DFT results

* tetragonal Au<sub>4</sub>K<sub>2</sub>AsP (space group I-4, No. 82), superlattice period 1 + 1: HSE03 computed bandgap 1.2 eV
* KAlSb (space group C2/m): PET-OMAD-S (machine-learned potential) cell volume per atom 32 Å3/atom
* SnSeS (space group P-3m1), 4 + 4 superlattice: optB88-vdW computed bandgap 0.7 eV [measured: SnSeS (alloy, P-3m1): band gap = 1.59 eV (nanostructure, diffuse reflectance)]
* monoclinic Al<sub>6</sub>N<sub>3</sub>P<sub>2</sub>As (space group Pm, No. 6): r²SCAN cell volume per atom 15 Å3/atom
* tetragonal NiCuO<sub>2</sub> (space group P-4m2, No. 115), superlattice period 2 + 2: HSEsol computed bandgap 0.0 eV [measured: NiCuO2 (phase not stated): band gap = 2.4 eV (sol-gel film on p-Si)]
* monoclinic NiPdFe<sub>3</sub>Co (space group Pm, No. 6): HSE density of electronic states g(E) within roughly 0.4 eV on either side of the Fermi level 0.407 states/eV per atom, spin polarization near E<sub>F</sub> -55.06 %, largest local spin magnetic moment μ<sub>spin</sub> 3.277 μB
* SrZnPF (space group P4/nmm): r²SCAN cell volume per atom 18 Å3/atom [measured: volume = 18.31 Å³/atom (diffraction)]
* monoclinic IrAgBa<sub>2</sub>S<sub>4</sub> (space group C2/m, No. 12), superlattice period 1 + 1: TM density of electronic states g(E) within roughly 0.4 eV on either side of the Fermi level 0.781 states/eV per atom
* orthorhombic Na<sub>2</sub>SiO<sub>3</sub> (space group Cmc2<sub>1</sub>, No. 36): PBEsol+D3 (remark: doubtful) orientationally averaged effective hole mass (harmonic average) 3.227 m_e
* trigonal CMo<sub>2</sub> (space group P-3m1, No. 164): RPA@r2SCAN E<sub>form</sub> -0.1 eV/atom [measured: CMo2 (phase not stated): formation enthalpy = -10.9 kcal/mol (298 K)]
* orthorhombic AgCuCs<sub>3</sub>I (space group Pmma, No. 51), superlattice period 2 + 2: r²SCAN mean nearest-neighbour distance of Ag 3.729 Å
* WPt4 (space group I4/m): r2SCAN-L density of electronic states g(E) within roughly 0.4 eV on either side of the Fermi level 0.812 states/eV per atom
* tetragonal AuNiHfSi<sub>2</sub> (space group I-4m2, No. 119): HSE cell volume per atom 15 Å3/atom
* B2 MnNi (space group Pm-3m, No. 221): HSE cell volume per atom 13 Å3/atom [measured: volume = 13.23 Å³/atom (diffraction)]
* RbScS2 (space group R3m): PBEsol0 computed bandgap 3.6 eV
* hexagonal PtCoFe<sub>2</sub> (space group P-6m2, No. 187): r²SCAN net magnetization 2.1 μB per atom
* tetragonal UPS (space group P4/nmm, No. 129): PET-OMat-S (machine-learned potential) E<sub>form</sub> -1.2 eV/atom
* trigonal PtAgB (space group P-3m1, No. 164), superlattice period 4 + 4: vdW-DF3-opt1 computed bandgap 0.0 eV
* orthorhombic ordered GeAs<sub>0.5</sub>P<sub>0.5</sub> (space group Amm2, No. 38), superlattice period 1 + 1: DFT-LDA cell volume per atom 19 Å3/atom
* tetragonal MnVTa<sub>2</sub> (space group P4/mmm, No. 123): r²SCAN calculated density 13.01 g/cc, average distance from each atom to its closest neighbor 2.670 Å, a 3.077 Å, c-axis length 6.309 Å, average bond length from V to its 8 closest atoms 2.723 Å
* ZrVPt4Ga2 (space group P-6m2), 1 + 1 superlattice: PET-OMat-S (machine-learned potential) elastic Debye temperature θ<sub>D</sub> 243.8 K
* tetragonal NiCoPt<sub>4</sub> (space group P4/nmm, No. 129): LDA (VWN) net magnetization 0.6 μB per atom
* orthorhombic Pt<sub>3</sub>Al<sub>3</sub>Nb<sub>2</sub> (space group Pmmn, No. 59), superlattice period 2 + 2: HSE E<sub>form</sub> -0.7 eV/atom
* monoclinic AuCuNiSr (space group Pm, No. 6), superlattice period 1 + 1: r²SCAN calculated density 8.073 g/cc, average distance from each atom to its closest neighbor 2.580 Å, a 5.744 Å, cell parameter along the b axis 4.278 Å, c-axis length 7.229 Å, β (conventional cell) 109.6 °